Calculated properties

Task: estimate the PET-OMat-S (machine-learned potential) result for D019 GaTi3 ((0001)-plane biaxial strain: +1.5%).
Answer: strain energy per atom 3.461 meV/atom and mean in-plane normal stress in the tension-positive convention 2.683 GPa

Q: What does DFT (r2SCAN) give for trigonal CoF6NaV (P321, No. 150)?
A: The net magnetization is 0.11 Bohr magnetons per atom.

Task: estimate the DFT-PBEsol result for monoclinic AsHLiO10P3 (C2, No. 5).
Answer: ρ_calc 2.108 g/cm3, nearest-neighbor distance averaged over all atoms 1.523 Å, lattice constant a 10.46 Å, length of lattice vector b 8.785 Å, c lattice constant 6.333 Å and β (conventional cell) 114.6 degrees

Task: estimate the DFT (LDA) result for orthorhombic IrNbO8Ru2 (Cmm2, No. 35) (ε_[001] = -1%, uniaxial).
Answer: largest Ru–ligand distance in the first coordination shell 2.029 Å and average transverse strain 0.411 %

In experiments on unstrained CuMnSb (F-43m), the band gap is 0 eV (a metal, no gap).
Task: estimate the rev-vdW-DF2 result for tetragonal CuMnSb (I-4m2, No. 119) ((100)-plane biaxial strain: +1%).
Answer: computed band gap 0.00 eV

Task: estimate the rev-vdW-DF2 result for tetragonal Ca2LaNaO12Ti4 (P-42m, No. 111) ((100)-plane biaxial strain: +0.8%).
Answer: effective mass of electrons 0.69 mₑ

Q: What does DFT (r2SCAN) give for monoclinic C3NbTa5 (Cm, No. 8) ((100)-plane biaxial strain: -1%)?
A: The computed band gap is 0.00 eV.

Task: estimate the DFT (r2SCAN) result for HfTi2VO8 (Pm) (+1.6% uniaxial strain along [100]).
Answer: cell volume per atom 10.9 Å³ per atom

Q: What does DFT-PBEsol give for orthorhombic Ge5SiTi10 (Amm2, No. 38) ((100)-plane biaxial strain: +2%)?
A: The cell volume per atom is 16.1 Å³ per atom.

Q: What does optB88-vdW give for tetragonal Bi (elemental bismuth) (P4/nmm, No. 129)?
A: The electronic DOS in a window of about ±0.2 eV centered on the Fermi energy is 0.602 states/eV per atom.

Task: estimate the PET-MAD-S 1.6 (machine-learned potential) result for cubic C3NTi4 (Pm-3m, No. 221) ((001)-plane biaxial strain: -1.6%).
Answer: strain energy per atom 10.30 meV/atom and mean in-plane normal stress in the tension-positive convention -10.58 GPa

Q: What does MACE-MPA-0 (machine-learned potential) give for rhombohedral CsLiNb2O6 (R3m, No. 160) (remark: without LO-TO splitting)?
A: The highest Γ-point phonon frequency is 830 1/cm.